| Crystal | Space group | Theory | Remark | Average volume per atom [Å^3/atom] | expt. |
|---|---|---|---|---|---|
| Pb2Nb2O3(SeO3)4 | C2/c | HSE | - | 16 | volume 15.45 Å³/atom (293 K, diffraction) |
| orthorhombic LaPt | Cmcm, orthorhombic | PBE+D3 | - | 25 | - |
| Cd2SnO4 | Pbam | B3LYP | - | 13 | volume 12.51 Å³/atom (diffraction) |
| alpha-Y | - | revPBE+D3 | - | 31 | volume 33.01 Å³/atom (diffraction) |
| AlB2-type HfB$_{2}$ | - | PET-OMat (a learned potential that was trained on PBE), at its own relaxed structure and not DFT's | - | 10 | volume 9.90 Å³/atom (diffraction) |
| monoclinic AsSeI | P2$_{1}$/c, monoclinic | rev-vdW-DF2 | - | 29 | volume 30.09 Å³/atom (diffraction) |
| NbS2Cl2 | C2/m | r²SCANh | - | 23 | volume 21.75 Å³/atom (diffraction) |
| karrooite (MgTi$_{2}$O$_{5}$) | Cmcm, orthorhombic | r²SCAN | - | 11 | volume 11.37 Å³/atom (diffraction) |
| Ruddlesden-Popper Sr$_{2}$TiO$_{4}$ | - | PET-MAD (a learned potential that was trained on r²SCAN), at its own relaxed structure and not DFT's | - | 14 | volume 13.58 Å³/atom (diffraction) |
| hcp Sc | P63/mmc | r²SCANh | - | 25 | volume 24.97 Å³/atom (diffraction) |
| orthorhombic Li$_{4}$GeS$_{4}$ | Pnma, orthorhombic | HSEsol | - | 18 | volume 18.59 Å³/atom (diffraction) |
| foordite SnNb$_{2}$O$_{6}$ | - | B3LYP | - | 13 | volume 12.87 Å³/atom (diffraction) |
| tolbachite (CuCl$_{2}$) | C2/m, monoclinic | MACE-MPA-0 (a learned potential that was trained on PBE), at its own relaxed structure and not DFT's | - | 28 | volume 21.92 Å³/atom (diffraction) |
| CeB6 | Pm-3m | PBE0 | - | 10 | volume 10.14 Å³/atom (298 K, diffraction) |
| Ni | - | optB88-vdW | - | 11 | volume 10.94 Å³/atom (diffraction) |
| tetragonal BaCuTeF | P4/nmm, tetragonal | r²SCAN-L | - | 23 | - |
| hcp Co | P6$_{3}$/mmc, hexagonal | vdW-DF2 | - | 12 | volume 11.07 Å³/atom (diffraction) |
| CeIn3 | Pm-3m | PBE+D3 | - | 25 | volume 25.80 Å³/atom (diffraction) |
| A15 Nb$_{3}$Ge | Pm$\bar{3}$n, cubic | B3LYP | - | 17 | volume 17.25 Å³/atom (diffraction) |
| B20 CoSi | P2$_{1}$3, cubic | r²SCAN | - | 11 | - |
| monoclinic Pb$_{7}$Bi$_{4}$Se$_{13}$ | C2/m, monoclinic | rVV10 | - | 31 | volume 28.80 Å³/atom (300 K, diffraction) |
| scheelite-type PbWO$_{4}$ | I4$_{1}$/a, tetragonal | revPBE | - | 16 | volume 15.28 Å³/atom (diffraction) |
| H-form P$_{4}$O$_{10}$ | - | HSE | it relaxed far from the starting structure | 18 | volume 14.48 Å³/atom (diffraction) |
| CsVO3 | Pbcm | r²SCAN+D3 | - | 19 | volume 19.11 Å³/atom (diffraction) |